First-principles data

PET-OMAD-S (machine-learned potential) gives GaY2N3 [Cm] a bulk modulus of 129 GPa. PBEsol gives GaIn5N6 [P31m] a bulk modulus of 143 GPa. MACE-MPA-0 (machine-learned potential) predicts that Ni8CoFe2Mn [Pmmm] has a bulk modulus of 195 GPa. Experiment gives BN (F-43m) a bulk modulus of 369 GPa (cubic). PBE gives BN [F-43m] a bulk modulus of 374 GPa. PET-MAD-S 1.6 (machine-learned potential) gives VGaRb4F12 [P-3m1] a bulk modulus of 21 GPa. SevenNet-0+D3(BJ) (machine-learned potential) gives AlScCu2O4 [C2/m] a bulk modulus of 143 GPa. In experiments on Fe (Fm-3m), the bulk modulus is 127 GPa (fcc, zero-pressure term of linear pressure fit, synchrotron X-ray diffraction). PBE gives fcc Fe (remark: not the ground state) a bulk modulus of 210 GPa. PBE gives ZrCoP2 [P4/nmm] a bulk modulus of 160 GPa. PET-OMAD-S (machine-learned potential) gives NbMoN2 [P63/mmc] a bulk modulus of 318 GPa. PBEsol predicts that Pt7Sb [Fm-3m] has a bulk modulus of 253 GPa. PET-OMat-S (machine-learned potential) predicts that B4N3P [P3m1] has a bulk modulus of 259 GPa. PBEsol predicts that RuIn [Pm-3m] has a bulk modulus of 185 GPa. optB88-vdW gives WP [P-6m2] a bulk modulus of 230 GPa. PBE predicts that TaScBa2O6 [P4/mmm] has a bulk modulus of 144 GPa. PET-OMAD-S (machine-learned potential) gives CsCdSb [P4/nmm] a bulk modulus of 18 GPa. SevenNet-0 (machine-learned potential) gives Al3Ga3In2N8 [Cm] a bulk modulus of 174 GPa. Measurements on TiBaO3 (tetragonal, P4mm) at ambient pressure find a bulk modulus of 177 GPa (polycrystal, 293 K). SevenNet-0 (machine-learned potential) gives TiBaO3 [Cmcm] (under 4 GPa pressure) a bulk modulus of 154 GPa. SevenNet-l3i5 (machine-learned potential) predicts that Ca3MnO4 [P4/mmm] (remark: not the ground state) has a bulk modulus of 111 GPa. PET-MAD-S 1.6 (machine-learned potential) gives Mo2ZrN3 [P-6m2] a bulk modulus of 258 GPa. SevenNet-l3i5 (machine-learned potential) gives Zr4HfN5 [R-3m] a bulk modulus of 245 GPa. MACE-MPA-0 (machine-learned potential) predicts that Ti3Zn [Pm-3m] (on the lattice of Ti3Au) has a bulk modulus of 89 GPa. PBEsol gives ZnCdSe2 [P3m1] a bulk modulus of 56 GPa. Experiment gives Ru (P63/mmc) at ambient pressure a bulk modulus of 321 GPa. EAM (force field) gives fcc Ru (under 4 GPa pressure) a bulk modulus of 164 GPa. Experimentally, GaSb (F-43m) has a bulk modulus of 56.5 GPa. PBEsol+D3(BJ) predicts that GaSb has a bulk modulus of 56 GPa.